Computed values

We ran AM05 on neutral copper in an interstitial position (Cu_i) in Ge2Si3 (P-1) (30-atom cell) and found that its calculated maximum gap around the Fermi energy is 0.276 eV and its calculated ε(lowest unoccupied) − ε(highest occupied) is 0.000 eV.
When substitutional antimony on the sulfur site (SbS) in LiScS2 (R-3m) (1 in 14) is calculated with PBE0 (remark: doubtful: the moment doesn't fit the electron count, so bands are partly filled on this k-mesh), the calculated maximum gap around the Fermi energy is 0.785 eV, the calculated ε(lowest unoccupied) − ε(highest occupied) is 0.000 eV, the net spin magnetisation per cell is 0.750 μB and the maximum local spin moment is 0.248 μB.
When substitutional chromium on the manganese site (CrMn) in Mg3MnO4 (Pm-3m) (1 in 4) is calculated with PBEsol, the calculated maximum gap around the Fermi energy is 0.978 eV and the calculated ε(lowest unoccupied) − ε(highest occupied) is 0.000 eV.
When Mg2CdZn3S6 (P3m1) is calculated with SCAN, the calculated maximum gap around the Fermi energy is 2.445 eV and the calculated ε(lowest unoccupied) − ε(highest occupied) is 2.445 eV.
We ran PBE on Ge substituting for P (next to 3 Ga and 1 In) in InGa2P3 (Cm) (under -3.6% of biaxial strain in the (11-20) plane ({110} on the underlying cubic axes), 1 in 12) and found that its calculated maximum gap around the Fermi energy is 0.448 eV and its calculated ε(lowest unoccupied) − ε(highest occupied) is 0.000 eV.
We ran HSE06@PBE on zincblende GaN (F-43m) and found that its calculated maximum gap around the Fermi energy is 2.757 eV and its calculated ε(lowest unoccupied) − ε(highest occupied) is 2.757 eV. Experimentally, it has a band gap of 3.3 eV (zincblende, 0 K, direct).
When TiSiC2 (R3m) is calculated with PBEsol+U, the calculated maximum gap around the Fermi energy is 1.280 eV and the calculated ε(lowest unoccupied) − ε(highest occupied) is 1.280 eV.
When a sheet of GaTe is calculated with LDA, the calculated maximum gap around the Fermi energy is 1.517 eV and the calculated ε(lowest unoccupied) − ε(highest occupied) is 1.517 eV.
We ran r2SCAN on BaGa4Se7 (Pc) and found that its calculated maximum gap around the Fermi energy is 2.081 eV and its calculated ε(lowest unoccupied) − ε(highest occupied) is 2.081 eV. When it is measured, the band gap is 2.73 eV.
We ran PBEsol on Sr2ZrTiO6 (I4/m) and found that its calculated maximum gap around the Fermi energy is 2.707 eV and its calculated ε(lowest unoccupied) − ε(highest occupied) is 2.707 eV.
We ran HSE06 on P substituting for S (site 2 of 2) in Mg3S2Se (P3m1) (1 in 8) and found that its calculated maximum gap around the Fermi energy is 2.739 eV, its calculated ε(lowest unoccupied) − ε(highest occupied) is 0.000 eV, its net spin magnetisation per cell is 1 μB and its maximum local spin moment is 0.334 μB.
When substitutional lead on the strontium site (PbSr) in SrF2 (I4/mmm) (under -2.25% of biaxial strain in the (001) plane, 1 in 8) is calculated with PBE0@PBE, the calculated maximum gap around the Fermi energy is 8.072 eV and the calculated ε(lowest unoccupied) − ε(highest occupied) is 8.072 eV.